DFT results

When BiGaF6 (bismuth gallium fluoride) in R-3 is calculated with r2SCAN meta-GGA (remark: doubtful: it relaxed to a cell whose proportions differ from the given one's by over 8%; without LO-TO splitting), the highest-frequency Γ mode without LO–TO splitting is 582 1/cm. When YScAlN3 (yttrium scandium aluminum nitride) in P3m1 (-0.8% uniaxial strain along [1-100]) is calculated with DFT (PBEsol) (remark: without LO-TO splitting), the highest-frequency Γ mode without LO–TO splitting is 663 1/cm. We ran GFN1-xTB (tight binding) on wurtzite BAs in P63mc (at 8 GPa) and found that its cell volume per atom is 12.5 Å³ per atom. Experiment gives BAs (F-43m) at ambient pressure a volume of 13.63 Å³/atom (diffraction). When V6Sn2O (vanadium tin oxide) in P-3m1 is calculated with r2SCAN meta-GGA, the ρ_calc is 7.373 g/cm³, the average nearest-neighbor distance is 2.172 Å, the length of lattice vector a is 5.710 Å, the lattice parameter c is 4.460 Å and the mean first-shell distance at the V site is 1.992 Å. When HfMoGe (hafnium molybdenum germanide) in Pnma (+4.5% biaxial strain in the (100) plane) is calculated with r2SCAN meta-GGA, the cell volume per atom is 18.0 Å³ per atom. When V3Cr in Fm-3m is calculated with r2SCAN+rVV10, the cell volume per atom is 12.6 Å³ per atom. We ran HSE06+D3(BJ) on SrBi2O4 in R-3m and found that its calculated bandgap is 3.16 eV. We ran DD-RSH-CAM on HfO2 in P42/nmc (+4.5% uniaxial strain along [001], other dimensions held) and found that its calculated bandgap is 7.44 eV. As measured, unstrained HfO2 (P21/c) has a band gap of 5.9 eV. When NiSi (nickel silicide) in Pmmn is calculated with HSE06 hybrid DFT (remark: without LO-TO splitting), the highest-frequency Γ mode without LO–TO splitting is 419 1/cm. Measurements on NiSi (Pnma) find a highest zone-centre phonon of 398 cm⁻¹ (film, Raman scattering at room temperature). We ran r2SCAN+D3(BJ) on Bi4As2Se3 in P-3m1 (-3% uniaxial strain along [1-100], other dimensions held) and found that its E_strain is 8.675 meV atom⁻¹ and its uniaxial normal stress (compression negative) is -3.410 GPa. We ran HISS on RhIrCu4 intermetallic in P4/mmm and found that its calculated bandgap is 0.00 eV. When CsMgBr3 (cesium magnesium bromide) in P63/mmc is calculated with r2SCAN meta-GGA, the cell volume per atom is 33.2 Å³ per atom. When NaLi2MoF6 (sodium lithium molybdenum fluoride) in R-3 (+1.5% uniaxial strain along [0001]) is calculated with LC-ωPBE, the cell volume per atom is 12.3 Å³ per atom. We ran HSE06 hybrid DFT on BaTiF6 (barium titanium fluoride) in R-3m (+2.4% uniaxial strain along [11-20], other dimensions held) and found that its calculated smallest valence-to-conduction band gap at the same k-point is 6.843 eV. When Au7Sn intermetallic in Fm-3m is calculated with LAK, the N(E) within ~0.2 eV of E_F is 0.292 states/eV per atom. We ran GFN1-xTB (tight binding) on AlB3NAs3 in Pm and found that its cell volume per atom is 13.4 Å³ per atom.